* AgCu$_2$AsTe$_4$ (space group No. 121), +1.6% equibiaxial strain in (001), other strain components zero: DFT (PBEsol) softest optical mode frequency at q = 0 (negative if unstable) 40.08 cm^-1
* PtAg$_2$ (space group No. 139): HSE12+SOC theoretical band-gap energy 0.0 eV
* ordered Sc$_{0.25}$Al$_{0.75}$N (space group No. 38): ωB97X theoretical band-gap energy 9.2 eV
* wurtz-kesterite Ag$_2$ZnSiS$_4$, ε$_{biax}$ = -1.5% in the (010) plane: DFT-LDA atomic volume 19 Å3/atom
* Ba$_4$Sn$_2$SeS$_7$ (space group No. 1): PBEsol+D3(BJ) (remark: doubtful: the cells may differ in a second way, such as a distortion that only some of them made, so their differences needn't come from the stated change) theoretical direct band gap 2.152 eV
* AlPO$_4$ (aluminum phosphate) (space group No. 216), in the AlVO$_4$ lattice: r2SCAN meta-GGA theoretical band-gap energy 5.0 eV [measured: unstrained AlPO4 (phase not stated): optical gap 8.1 eV]
* TiTaMo$_6$ (space group No. 38): EAM (force field) Voigt–Reuss–Hill shear modulus 104.0 GPa, Hill-averaged Young's modulus 270.9 GPa, polycrystalline Poisson's ratio ν (Hill average) 0.302, speed of sound (longitudinal, polycrystalline) 5.939 km/s, polycrystalline transverse sound velocity 3.164 km/s, Debye temperature derived from elastic moduli 417.1 K
* ordered BiTe$_{0.5}$S$_{1.5}$ (space group No. 1): DFT (PBEsol) (remark: doubtful: the cell and its end members may not have kept one structure) mixing energy relative to BiS$_2$ and BiTe$_2$ in the P$\bar{1}$ structure 23.30 meV per atom
* Ti$_2$V$_2$CN$_3$ (space group No. 65): DFT (PBEsol) formation energy from the elements -1.4 eV per atom
* ordered AlAs$_{0.4}$Sb$_{0.6}$ (space group No. 119), ε$_{biax}$ = +2% in the (001) plane: DFT (PBEsol) (remark: without LO-TO splitting) ω$_{max}$(Γ) 341 cm^-1
* MgYScPt$_2$ (space group No. 119), ε$_{biax}$ = +0.5% in the (001) plane: HSE06 hybrid DFT average DOS within approximately ±0.2 eV of the Fermi level 0.511 states/eV per atom, E$_{strain}$ 0.407 meV per atom, average of the two in-plane principal stresses (tension taken as positive) 0.660 GPa
* AlB$_4$P$_3$As$_2$ (space group No. 160), at 3 gigapascals: SG4 atomic volume 14 Å3/atom
* CuAl$_3$P$_2$Se$_2$ (space group No. 115), +2% equibiaxial strain in (001), other strain components zero: AM05 (remark: doubtful) average electronic part of the relative permittivity 8.209, isotropically averaged refractive index n(λ → ∞) 2.865
* Rh$_2$CuAl (space group No. 225): r2SCAN meta-GGA cell parameter a 5.919 Å, ρ 9.493 g/cc, mean nearest-neighbour (NN) spacing 2.563 Å
* CaY$_2$SnN (space group No. 123): DFT-LDA (remark: without LO-TO splitting) ω$_{max}$(Γ) 429 cm^-1
* 3R-molybdenum disulfide (space group No. 160), +1% uniaxial deformation along [0001]: GFN1-xTB (tight binding) (remark: doubtful: it relaxed to a cell whose proportions differ from the given one's by over 8%) atomic volume 18 Å3/atom [measured: unstrained MoS2 (R3m): volume 17.61 Å³/atom (diffraction)]
* MoGeO2 (space group C2/m), -1% biaxial strain in the (010) plane: HSE06 hybrid DFT (remark: doubtful; without LO-TO splitting) ω$_{max}$(Γ) 600 cm^-1
* Cs2SrZnI2Br4 (space group I4/mmm): DFT (PBEsol) formation energy from the elements -1.6 eV per atom
* MgS (space group F-43m): HSE06 hybrid DFT theoretical direct band gap 4.551 eV
* delafossite CuInO2 (space group R-3m), +2.4% shear strain between [11-20] and [1-100]: HSE06 hybrid DFT theoretical band-gap energy 1.7 eV
* ZnPb$_2$SnTe$_4$ (space group No. 10): SevenNet-l3i5 (machine-learned potential) atomic volume 32 Å3/atom
* Cd$_2$MgSTe$_2$ (space group No. 44): r2SCAN meta-GGA ρ 4.813 g/cc, mean nearest-neighbour (NN) spacing 2.671 Å, cell parameter a 4.457 Å, b-axis length 4.482 Å, cell parameter along the c axis 18.53 Å, average distance from the Mg site to its 4 nearest neighbors 2.644 Å
* Zr2ZnGa3 (space group R-3m): PET-MAD-S 1.6 (machine-learned potential) incompressibility 104 GPa
* VP$_4$ (vanadium tetraphosphide) (space group No. 12): DFT (PBEsol) speed of sound (longitudinal, polycrystalline) 8.336 km/s, polycrystalline transverse sound velocity 5.106 km/s, Debye temperature derived from elastic moduli 678.3 K
* Zr$_2$TaIn (space group No. 123): HSE06 hybrid DFT formation energy from the elements -0.2 eV per atom
* Al$_4$Si$_4$Te$_3$S (space group No. 6): r2SCAN+rVV10 reciprocal of the direction-averaged inverse hole effective mass 0.451 m_0, maximum phonon frequency at Γ (simulation cell) 491.6 cm^-1, mixing energy relative to AlSiTe and AlSiS in the R$\bar{3}$m structure 11.21 meV per atom
* CsCl-type RhIn (space group No. 221), ε$_{biax}$ = +1.6% in the (110) plane: OFR2 atomic volume 16 Å3/atom [measured: unstrained RhIn (Pm-3m): volume 16.32 Å³/atom (diffraction)]
* PbTa$_2$O$_6$ (lead metatantalate) (space group No. 12): HSEsol (remark: without LO-TO splitting) ω$_{max}$(Γ) 863 cm^-1
* ordered MgS$_{0.6}$Se$_{0.4}$ (space group No. 119): rMS-RPBEl formation energy from the elements -1.4 eV per atom
* RbTlS (space group R3m): MS0 formation energy from the elements -0.8 eV per atom
* stannite Cu$_2$HgSnSe$_4$, +1.5% uniaxial deformation along [110]: SevenNet-l3i5+D3(BJ) (machine-learned potential) E$_{strain}$ 0.790 meV per atom, stress along the uniaxial loading direction (positive for tension) 0.698 GPa
* Al$_4$Pt$_2$GaGe (space group No. 187): BLYP (remark: doubtful: it includes the strain energy of another functional's geometry) formation energy from the elements -0.3 eV per atom